In3Ga4Sb7 [I-4m2], neutral Sb vacancy (site 2 of 4), relative to the pure elements, supercell of 28 atoms by PET-MAD-S 1.6 (machine-learned potential) -> energy of formation 2.5 eV
BaPt2GeBi(010) slab [P21/m], 7.0 Å thin film by HISS+SOC (remark: doubtful: it includes the strain energy of another functional's geometry) -> surface energy σ 0.7 J/m2
Ba5AgZn4(110) slab [P4/mmm], 8.5 Å thin film by DFT (LDA) -> work function 1.3 eV
Co6GaAl5 [Cmmm], neutral Co vacancy (next to 6 Al and 2 Ga), 36-atom supercell by HSEsol (remark: doubtful: the average over energy may be far from the value at the Fermi level itself, and can even change the other way) -> near-Fermi-level density of states (DOS, window half-width ≈ 0.4 eV) 0.199 states/eV per atom
BaPtBiO6 [P312] by MS1 -> near-Fermi-level density of states (DOS, window half-width ≈ 0.4 eV) 0.620 states/eV per atom
ilmenite-type CaSnO3, Ir substitutional on Ca, on 1 of 8 sublattice sites by DFT-PBEsol -> calculated HOMO-LUMO energy gap ΔEHL 0.000 eV
Ba2NH(11-20) slab [P-3m1], 3.9 Å thin film by DFT (LDA) -> ionization potential 2.1 eV
TiTaNiAu(110) slab [P4mm], 9.0 Å thin film by hybrid DFT (HSE06) -> work function 4.6 eV
BaRh2Zn2(100) slab [I4/mmm], 6.7 Å thin film by r2SCAN+SOC -> work function 3.6 eV
Ta2PtPd4(100) slab [C2/m], 8.9 Å thin film by DFT-PBEsol -> surface energy σ 2.4 J/m2
InAlTe3 [R3m], Sn substitutional on Al, on 1 of 7 sublattice sites by rVV10 -> ΔE_sub 0.1 eV
RhPt2CuAl8 [P422], Ag substituting for Pt (next to 8 Al and 2 Cu), 1 in 4 by BEEF-vdW -> near-Fermi-level density of states (DOS, window half-width ≈ 0.4 eV) 0.418 states/eV per atom
AgCuGa2Te2Se2 [C2] by DFT (r2SCAN) -> θD from elastic constants 223.1 K
LiAg2SbSe4 [I-4] by hybrid DFT (HSE06) (remark: doubtful) -> calculated maximum gap around the Fermi energy 1.176 eV
Ta2WMo [P4/mmm], (110) surface, 4.5 Å film by EAM (force field) -> surface energy σ 2.2 J/m2
IrAlF6 [R-3], neutral Ir vacancy, 32-atom supercell by hybrid DFT (HSE06) -> mean radial shift ⟨Δr⟩ of the defect's first neighbours (negative if inward) 0.260 Å, maximum displacement of a host atom from its unrelaxed position 0.265 Å
YNi4Zn8 [C2/m], Pd substitutional on Ni, on 1 of 8 sublattice sites by DFT-PBEsol -> ΔE_sub -0.4 eV
Mg2LaY2 [Cmcm] by DFT-PBEsol -> θD from elastic constants 242.3 K
LaPtInGa2 [P4/nmm], (100) surface, 4.4 Å film by DFT-PBEsol -> near-Fermi-level density of states (DOS, window half-width ≈ 0.2 eV) 0.461 states/eV per atom
melilite-type Sr2CoGe2O7 by DD-r2SCANH -> calculated HOMO-LUMO energy gap ΔEHL 4.408 eV, largest single-site spin moment (m_max) 2.622 Bohr magnetons [expt.: ordered moment = 2.81 μB (for Co, 2.5 K, neutron powder diffraction)]
WCo2Ni [I-4m2] by DFT-PBEsol -> ΔHf -0.1 eV/atom
Ni2SnAs [Pmmn] by DFT-PBEsol -> near-Fermi-level density of states (DOS, window half-width ≈ 0.2 eV) 0.545 states/eV per atom, modulus of rigidity (Hill average) 50.86 GPa, modulus of elasticity (Hill average) 136.3 GPa, polycrystalline Poisson's ratio ν (Hill average) 0.340, vL (polycrystal) 4.967 km s⁻¹, S-wave velocity of the polycrystalline material 2.445 km s⁻¹
Mg4Ir2GeSi [P-6m2] by DFT-PBEsol -> near-Fermi-level density of states (DOS, window half-width ≈ 0.2 eV) 0.254 states/eV per atom, modulus of rigidity (Hill average) 67.82 GPa, modulus of elasticity (Hill average) 169.7 GPa, elastic stiffness constant C11 249.4 GPa, elastic stiffness constant C12 121.1 GPa, elastic stiffness constant C13 47.78 GPa
Au3SnSb2 [Fmmm] by DFT (r2SCAN) -> θD from elastic constants 164.7 K